First-principles data

WMoSe4 [P-6m2] / HSE06+D3 / volume 18.9 Å³/atom
Ba₃In₂N₄ [C2/c] / DFT-r2SCAN / volume 20.2 Å³/atom
CsPbF3 [R3c] / DFT-HSE06 / volume 22.8 Å³/atom; vs lab value: volume = 21.84 Å³/atom (diffraction)
Y₄Ni₂Zn₃ [P2/m] / DFT-r2SCAN / volume 20.5 Å³/atom